Crystal, Space group, Case, Functional, Remark, Result, observed
Ga2B3N5, Cm, +1.5% biaxial strain in the (010) plane, hybrid DFT (HSE06), -, a-axis length 9.293 Å; b 2.751 Å; length of lattice vector c 7.028 Å; density 5.049 g/cm³; ⟨dNN⟩ 1.650 Å; shortest N–neighbor distance in the first coordination shell 1.560 Å, -
CsHBr2, I4/mcm, -, DFT (LDA), -, directionally averaged hole effective mass (harmonic mean) 0.903 m₀, -
Ir8Si, I4/mmm, on the lattice of Ni8Si, MN15-L, -, computed energy gap 0.00 eV, -
CuFe3PtNi, Pmm2, at 2.5 GPa, DFT (r2SCAN), -, electronic DOS in a window of about ±0.2 eV centered on the Fermi energy 0.524 states/eV per atom; spin polarisation near the Fermi level -46.96 %; max. atomic spin moment ms 2.965 μ_B, -
Hf3IrPdIn3, P-6, -2% biaxial strain in the (11-20) plane, DFT (r2SCAN), doubtful, strain energy per atom 10.30 meV per atom, -
AgC2N3, Cmcm, +2% uniaxial strain along [001], DFT-PBEsol, -, computed smallest direct gap 2.759 eV, -
MnTiCu, P4/nmm, -, DFT-PBEsol, -, electronic DOS in a window of about ±0.2 eV centered on the Fermi energy 0.831 states/eV per atom, -
PbSn4CdSe6, P2/m, -, MS-PBEl, -, volume 27.1 Å³/atom, -
In6PSb5, Pmmm, -, DFT-PBEsol, -, ΔHf 0.10 eV atom⁻¹, -
CaAsP, Pna2_1, -, GLLB-SC, -, conduction-band effective mass 0.88 m₀, -
Cu2Sn2Te3, P2_1/c, -, DFT-PBEsol, -, electronic DOS in a window of about ±0.4 eV centered on the Fermi energy 0.288 states/eV per atom, -
Zr5VC6, C2/m, -, DFT (LDA), doubtful: it includes the strain energy of another functional's geometry, ΔHf -0.78 eV atom⁻¹, -
V3Ta5, P4/mmm, -, DFT (r2SCAN), -, refractive index at 193 nm 1.392; Im(ñ) at 193 nm 2.834, -
Zr3NO, R-3, -, DFT (r2SCAN), -, electronic DOS in a window of about ±0.2 eV centered on the Fermi energy 0.460 states/eV per atom, -
Co8Li3ZnGe4, I4/mmm, -, GAM, -, ΔHf -0.01 eV atom⁻¹, -
CH3N3O2Se, P-1, -, HSE06+D3(BJ), doubtful: it includes the strain energy of another functional's geometry, ΔHf 0.08 eV atom⁻¹, -
PbHfO3, I4/m, at 5 GPa, DFT (r2SCAN), -, computed energy gap 2.54 eV, "PbHfO3 (perovskite, Pbam) at ambient pressure: band gap = 3.4 eV (optical measurement)"
Ni2In, C2/m, -, DFT-PBEsol, -, mean Ni-site bond distance (CN = 12) 2.669 Å, -
Zr4N3, R3m, -, LAK, "doubtful: the average over energy may be far from the value at the Fermi level itself, and can even change the other way", electronic DOS in a window of about ±0.2 eV centered on the Fermi energy 0.654 states/eV per atom, -
S, P2_1/c, -1.2% uniaxial strain along [001], rev-vdW-DF2, -, conduction-band effective mass 0.78 m₀, -
Ga3VO7, R3m, -, DFT-PBEsol, -, computed energy gap 3.30 eV, -
WIr3Co2, C2/m, -, MACE-MPA-0 (machine-learned potential), -, "isotropic shear modulus μ (Hill approximation) 150.0 GPa; modulus of elasticity (Hill average) 382.5 GPa; VRH Poisson's ratio 0.275; speed of sound (longitudinal, polycrystalline) 5.214 km/s; S-wave velocity of the polycrystalline material 2.904 km/s; Debye temperature from elastic constants 402.7 K", -
Sc4FeAl3, P4/mmm, +2.4% biaxial strain in the (001) plane, DFT (r2SCAN), -, ε⊥ (normal to the (001) plane) -3.223 %, -
Pb2Sn2HgS5, Cm, -, hybrid DFT (HSE06), doubtful, directionally averaged hole effective mass (harmonic mean) 0.546 m₀, -
Pt3AgIn2, P4/mmm, -, mBEEF, -, ΔHf -0.29 eV atom⁻¹, -
Ta2PtAl3, R-3m, -, EAM (force field), doubtful: it relaxed to a cell whose proportions differ from the given one's by over 8%, isotropic shear modulus μ (Hill approximation) 32.45 GPa; modulus of elasticity (Hill average) 90.00 GPa; C11 174.0 GPa; C12 115.2 GPa; C13 108.1 GPa; C33 182.6 GPa, -
ordered Cd0.4Hg0.6S, R3m, +2.4% uniaxial strain along [1-100], DFT-PBEsol, -, strain energy per atom 2.050 meV per atom; stress along the uniaxial loading direction (positive for tension) 1.175 GPa, -
UPt2In, I4/mmm, -, hybrid DFT (HSE06), -, electronic DOS in a window of about ±0.4 eV centered on the Fermi energy 0.529 states/eV per atom; max. atomic spin moment ms 1.938 μ_B, -
ordered Hg0.75Zn0.25S0.5Se0.5, P3m1, -, vdW-DF, -, ΔHf -0.49 eV atom⁻¹, -
Po, P3_221, -, PBEsol+SOC, doubtful: it relaxed to a cell whose proportions differ from the given one's by over 8%, volume 37.2 Å³/atom, "Po (Pm-3m): volume = 37.43 Å³/atom (283 K, diffraction)"
TiRu3Al5, Imm2, at 10 GPa, TASK, -, electronic DOS in a window of about ±0.2 eV centered on the Fermi energy 0.352 states/eV per atom, -
MoCu3, Pm-3n, -, DFT (r2SCAN), -, volume 13.4 Å³/atom, -